{"compound": "CoH6K2Li", "space_group": "Pnnm, no. 58", "method": "r2SCAN+rVV10", "magnetic moment [Bohr magnetons per atom]": 0.0}
{"compound": "YWN3", "space_group": "C2/c", "system": "(110) surface", "method": "DFT (r2SCAN)", "ionization potential (IP) [eV]": 5.4}
{"compound": "Ba3O7Zr2", "space_group": "I4/mmm, no. 139", "method": "r2SCAN with the gap of HSE06, with independent particles", "maximum principal index of refraction at λ = 532 nm": 2.07}
{"compound": "Bi2Co4O9", "space_group": "Pbam, no. 55", "method": "r2SCAN+U", "formation energy from the elements [eV per atom]": -1.2}
{"compound": "NiAs-type MnSe", "method": "DFT (r2SCAN)", "average volume per atom [Å3/atom]": 20, "experiment": "MnSe (P63mc): volume = 24.70 Å³/atom (diffraction)"}
{"compound": "Dy2LiO6Ta", "space_group": "P21/c, no. 14", "method": "r2SCAN+rVV10", "G [GPa]": 65, "Young's modulus [GPa]": 167}
{"compound": "Al2CrN3", "space_group": "Cmc21, no. 36", "method": "DFT (PBEsol)", "remark": "the magnetic order is undecided", "maximum local magnetic moment [μB]": 2.17, "magnetic polarization J [T]": 0.54, "absolute DOS spin polarization at EF [%]": 98, "magnetic energy difference ΔE = E_other − EFM (lowest-energy other order) [meV per magnetic atom]": 0.0}
{"compound": "MnTiO4", "space_group": "Cmmm", "method": "r2SCAN+U, Reuss's bound at 300 K", "r2SCAN+U Reuss bulk modulus BR at 300 K [GPa]": 227.8}
{"compound": "Hf2CCl2", "space_group": "P-3m1", "system": "(0001) surface", "method": "r2SCAN+D4", "E_vac − EF [eV]": 3.8}
{"compound": "Cl6KNaSn2", "space_group": "R3, no. 146", "method": "r2SCAN+rVV10", "static dielectric constant ε0": 10}
{"compound": "wurtzite CdSe", "space_group": "P63mc, no. 186", "method": "HSE06, with r2SCAN's spin-orbit correction", "theoretical photodiode band gap [eV]": 1.47}
{"compound": "CaNi2(VO)2(PO4)4", "space_group": "Pmc21", "method": "r2SCAN+U", "formation energy from the elements [eV per atom]": -2.4}
{"compound": "HgI4Zn", "space_group": "I-4, no. 82", "method": "DFT (r2SCAN)", "bulk modulus B0 [GPa]": 8}
{"compound": "AgAuSiTe4Zn", "space_group": "I-4, no. 82", "method": "hybrid DFT (HSE06)", "theoretical direct gap Eg^dir [eV]": 0.98}
{"compound": "BiPd4Te7", "space_group": "R3, no. 146", "method": "DFT (r2SCAN)", "formation energy from the elements [eV per atom]": -0.3}
{"compound": "Fe2GeHf", "space_group": "Fm-3m, no. 225", "method": "r2SCAN+rVV10", "maximum eigenvalue of the hole effective-mass tensor [m_0]": 0.44, "VB1–VB2 splitting at the VBM [eV]": 0.00, "minimum VB1–VB2 splitting over states near the VBM [eV]": 0.00, "energy separation between the VBM and the opposite-spin valence band edge [eV]": 0.00}
{"compound": "O8Ta2ZnZr", "space_group": "P-1, no. 2", "method": "DFT (r2SCAN)", "theoretical E_gap [eV]": 3.5}
{"compound": "Os3Sc2W(11-22)", "space_group": "P63/mmc, no. 194", "method": "DFT (LDA)", "E_vac − EF [eV]": 4.4}
{"compound": "B2Be", "space_group": "Cmcm, no. 63", "method": "DFT (r2SCAN)", "average volume per atom [Å3/atom]": 8}
{"compound": "Nb3O6Sc", "space_group": "P6322, no. 182", "method": "G0W0 with spin-orbit coupling", "theoretical E_gap [eV]": 2.1}
{"compound": "Cu2Si2Y", "space_group": "I4/mmm, no. 139", "method": "DFT (r2SCAN)", "magnetic moment [Bohr magnetons per atom]": 0.0}
{"compound": "Al2As4HgSn", "space_group": "I-42m, no. 121", "method": "hybrid DFT (HSE06)", "theoretical E_gap [eV]": 1.0}
{"compound": "Al4B6O15", "space_group": "R3, no. 146", "method": "DFT (r2SCAN)", "average volume per atom [Å3/atom]": 10}
{"compound": "LiCdSb", "space_group": "F-43m", "method": "r2SCAN+rVV10", "bulk modulus B0 [GPa]": 44}
{"compound": "pyrochlore Hf2O7Tb2(331)", "system": "another termination", "method": "DFT (r2SCAN)", "specific surface energy [J m⁻²]": 1.4}
{"compound": "AlBe2", "space_group": "Fd-3m, no. 227", "system": "spin-orbit: if heavy", "method": "DFT (r2SCAN)", "Allen–Dynes logarithmic average frequency [meV]": 37.7, "intrinsic London penetration depth from r²SCAN, with any correction for spin-orbit coupling [nm]": 30, "clean-limit coherence length (r2SCAN, with any SOC correction) [nm]": 125, "relative spread of the superconducting gap over the Fermi surface (r2SCAN, with any SOC correction) [%]": 13, "electron–phonon coupling constant times mean square phonon energy (r2SCAN, including any spin–orbit correction) [meV²]": 1221}
{"compound": "Bi2CCa6(10-12)", "space_group": "P-3m1, no. 164", "method": "DFT (r2SCAN)", "specific surface energy [J m⁻²]": 0.6}
{"compound": "AlS8Zr4", "space_group": "F-43m, no. 216", "method": "r2SCAN+rVV10", "polarization-dependent reflectance difference (555 nm) [points]": 0}
{"compound": "Cl2Ge2MgP2", "space_group": "R-3m, no. 166", "system": "temperature: 300", "method": "Boltzmann equation in r2SCAN+rVV10", "isotropic average of the lattice thermal conductivity tensor at 300 K (Boltzmann transport, r2SCAN meta-GGA) [W/m·K]": 16.87, "lattice contribution to the thermal conductivity along the least conducting axis at 300 K, calculated by solving the BTE with the r²SCAN functional [W/m·K]": 0.89, "ratio of the largest to the smallest principal lattice thermal conductivity at 300 K in r2SCAN with van der Waals interactions": 28.0, "r2SCAN+vdW average phonon linewidth-to-frequency ratio at 300 K [%]": 1.1, "off-diagonal fraction κOD/κL at 300 K (BTE, r2SCAN) [%]": 1.00}
{"compound": "AuCl6Ge2Li", "space_group": "R-3, no. 148", "method": "DFT (r2SCAN)", "average volume per atom [Å3/atom]": 28}
{"compound": "Li2Cd3GeTe3Se2S", "space_group": "P1", "method": "r2SCAN+rVV10", "bulk modulus B0 [GPa]": 32}
{"compound": "Al2As4MgSn", "space_group": "I-4, no. 82", "method": "r2SCAN+rVV10", "crystal density [g/cm³]": 4.15, "decomposition energy (negative if stable) [meV atom⁻¹]": 11, "cohesive energy [eV per atom]": 3.62}